First-principles data

Task: estimate the PBEsol result for the (11-20) face of rhombohedral Al4P2AsSb in R3m (4.0-Å-thick slab).
Answer: valence band maximum below the vacuum level 5.69 eV

Q: What does HSE06@PBE give for a two-dimensional crystal of GaInTe2?
A: The valence band maximum below the vacuum level is 5.64 eV.

Q: What does rev-vdW-DF2 give for the (10-10) surface of 2H-SiC in P63mc (5.3 Å film, hydrogen-capped)?
A: The valence band maximum below the vacuum level is 5.24 eV.

Q: What does PBEsol give for the (11-20) face of rhombohedral AlInN2 in R3m (8.3-Å-thick slab)?
A: The valence band maximum below the vacuum level is 5.19 eV.

Q: What does PBEsol give for the (010) face of orthorhombic tantalum pentoxide (Ta2O5) in Cmmm (6.5-Å-thick slab)?
A: The valence band maximum below the vacuum level is 5.64 eV.

Q: What does r²SCAN+rVV10 give for the (010) face of orthorhombic SnHfO4 in Cmmm (6.9-Å-thick slab)?
A: The valence band maximum below the vacuum level is 7.91 eV.

Task: estimate the HSE06@PBE result for the (001) face of orthorhombic TaAgS3 in Pnma (6.1-Å-thick slab).
Answer: valence band maximum below the vacuum level 6.25 eV

Q: What does HSE06 give for a two-dimensional crystal of Hf3S4Se2 (remark: doubtful)?
A: The valence band maximum below the vacuum level is 6.47 eV.

Q: What does PBE give for the (100) face of tetragonal HZO (HfZrO4) in I-4m2 (6.0-Å-thick slab)?
A: The valence band maximum below the vacuum level is 6.45 eV.

When SnS2 (P-3m1) is measured, the ionisation energy is 6.44 eV (single crystal, 300 K, slight surface contamination, possible band bending, XPS).
Task: estimate the PBE+D3(BJ) result for a two-dimensional crystal of 4H-tin disulfide (3 layers thick).
Answer: valence band maximum below the vacuum level 6.67 eV

Task: estimate the PBE+D3 result for a two-dimensional crystal of trigonal Ga2TeSe in P-3m1 (3 layers thick) (remark: doubtful).
Answer: valence band maximum below the vacuum level 4.73 eV

Task: estimate the HSEsol result for a film with its surfaces parallel to the (10-10) planes of indium antimonide (InSb) (approx. thickness 12 Å, As instead of the outermost Sb).
Answer: valence band maximum below the vacuum level 5.22 eV

Task: estimate the HSE06 result for the (010) face of monoclinic Ge5STe4 in Cm (6.1-Å-thick slab).
Answer: valence band maximum below the vacuum level 4.89 eV

Task: estimate the PBE0@PBE result for a two-dimensional crystal of monoclinic ZrHf2S2Se4 in Cm (2 layers thick).
Answer: valence band maximum below the vacuum level 6.43 eV

Experiment gives the (110) surface of CdTe (F-43m) an ionisation energy of 5.78 eV ((110) face, photothreshold).
Q: What does PBE give for the (110) face of sphalerite-type cadmium telluride (9.3-Å-thick slab)?
A: The valence band maximum below the vacuum level is 5.23 eV.

Q: What does HSE06+D3(BJ) give for the (11-20) surface of Sr2AgAuBi2 in P-6m2 (9.8 Å film)?
A: The valence band maximum below the vacuum level is 4.05 eV.

When SiO2 (amorphous) is measured, the ionisation energy is 9.4 eV.
Task: estimate the PBEsol result for the (100) surface of stishovite (SiO2) in P42/mnm (10.5 Å film).
Answer: valence band maximum below the vacuum level 8.59 eV

Q: What does LDA give for the (11-20) surface of PbAl2HfO6 in P-3m1 (5.2 Å film)?
A: The valence band maximum below the vacuum level is 5.07 eV.

Task: estimate the PBEsol result for the (100) face of orthorhombic Rb4PCl in Pmn2_1 (10.7-Å-thick slab).
Answer: valence band maximum below the vacuum level 1.99 eV

Q: What does HSE06@PBE give for a two-dimensional crystal of tetragonal BiSrS2F in P4/nmm (2 layers thick)?
A: The valence band maximum below the vacuum level is 5.42 eV.

Task: estimate the PBE result for a two-dimensional crystal of rhombohedral GST124 (GeSb2Te4) in R3m (1L nanosheet) (remark: doubtful).
Answer: valence band maximum below the vacuum level 4.56 eV

Task: estimate the rev-vdW-DF2 result for a sheet of PbTiCl6 in R3 (2 layers) (remark: doubtful: the cells may differ in a second way, such as a distortion that only some of them made, so their differences needn't come from the stated change).
Answer: valence band maximum below the vacuum level 7.86 eV

Q: What does PBEsol give for the (001) face of tetragonal magnesium acetylide (MgC2) in I4/mmm (11.2-Å-thick slab) (remark: doubtful: the cells may differ in a second way, such as a distortion that only some of them made, so their differences needn't come from the stated change)?
A: The valence band maximum below the vacuum level is 6.60 eV.

Task: estimate the PBEsol result for the (111) surface of Mg2OsH6 in Fm-3m (15.3 Å film).
Answer: valence band maximum below the vacuum level 5.20 eV

Task: estimate the PW91 result for the (100) face of orthorhombic BiSbSe3 in Pnma (17.4-Å-thick slab).
Answer: valence band maximum below the vacuum level 5.38 eV

Experiment gives Ge2SSe (alloy, Pnma) an ionisation energy of 5.6 eV (XPS).
Q: What does rVV10 give for a sheet of Ge2SSe in Pmc21 (1 layer)?
A: The valence band maximum below the vacuum level is 4.87 eV.

Task: estimate the HSE06@PBE result for a two-dimensional crystal of 3R-molybdenum diselenide (3 layers thick) (remark: doubtful).
Answer: valence band maximum below the vacuum level 5.13 eV

Q: What does LDA give for the (010) face of monoclinic AlGaAs2 in Cm (6.0-Å-thick slab)?
A: The valence band maximum below the vacuum level is 5.24 eV.

Q: What does r2SCAN give for a two-dimensional crystal of GaIn3Se4 (remark: doubtful)?
A: The valence band maximum below the vacuum level is 6.18 eV.

Q: What does PBE give for the (11-20) face of trigonal GaAgCs2Cl6 in P-3m1 (14.8-Å-thick slab)?
A: The valence band maximum below the vacuum level is 5.62 eV.

Experiment gives the (110) surface of InP (F-43m) an ionisation energy of 5.77 eV (single crystal, (110) face, 1x1 surface).
Task: estimate the PBE0@PBE result for the (110) surface of zinc-blende InP in F-43m (12.6 Å film).
Answer: valence band maximum below the vacuum level 5.94 eV

When GaTe (C2/m) is measured, the ionisation energy is 4.95 eV.
Q: What does PBE+D3(BJ) give for a two-dimensional crystal of h-gallium telluride (2 layers thick)?
A: The valence band maximum below the vacuum level is 4.88 eV.